At the DFT-PBEsol level, BaPbHf2O6 [Pmm2] shows a shear modulus (Hill average) of 85.07 GPa, a Young's modulus (Hill average) of 217.0 GPa, a Poisson's ratio (Hill average) of 0.275, a longitudinal speed of sound in a polycrystal of 5.417 km/s and a transverse speed of sound in a polycrystal of 3.016 km/s.
At the vdW-DF2 level, Ti10PdPt [C2/m] shows a density of states within about 0.4 eV of the Fermi level of 1.585 states/eV per atom.
At the DFT-HSE06 level, FePtNi14 [Amm2] shows a density of states within about 0.4 eV of the Fermi level of 0.279 states/eV per atom, a spin polarisation near the Fermi level of -17.94 % and a largest spin moment on one atom of 3.374 μB.
According to MACE-MPA-0 (machine-learned potential), PbBi2HfO6 [R3] (remark: without LO-TO splitting) has a highest zone-center phonon frequency of 561 cm-1.
At the PBEsol+DMFT level, TiHfCN [R3m] shows a largest lasting moment of a d shell in the paramagnet of 0.087 μB, a largest instantaneous moment of a d shell of 1.478 μB and a mass enhancement of the quasiparticles of 1.097.
According to DFT-PBEsol, KInAs [C2/m] has a mean electron effective mass of 0.16 m_e.
When C3H3BrO2 (Cmc21) at ambient pressure is measured, the volume is 12.60 Å³/atom (291 K, diffraction). At the PBEsol+D4 level, C3H3BrO2 [Cmc21] (at 4 GPa) shows a volume of 10 Å³/atom.
At the HSE06+BSE level, Sr2AlTaO6 [P4/mmm] (started as P4/mmm (form 2)) shows a refractive index at 589 nm with excitons of 2.115.
According to DFT-PBEsol, Y4Si2SeS [R3m] has a density of states within about 0.4 eV of the Fermi level of 0.479 states/eV per atom.
According to DFT-PBEsol, SmNiRuGe2 [I-4m2] has a density of states within about 0.2 eV of the Fermi level of 2.022 states/eV per atom, a spin polarisation near the Fermi level of 78.44 % and a largest spin moment on one atom of 5.558 μB.
According to PBE0, Si3As4 [P-43m] (uniaxial [111] strain of -3%) has a calculated band gap of 1.4 eV.
According to LDA+SOC, NpPd2Ge2 [I4/mmm] has a density of states within about 0.2 eV of the Fermi level of 1.734 states/eV per atom, a largest spin moment on one atom of 3.093 μB and a largest orbital moment on one atom, in size of 3.535 μB.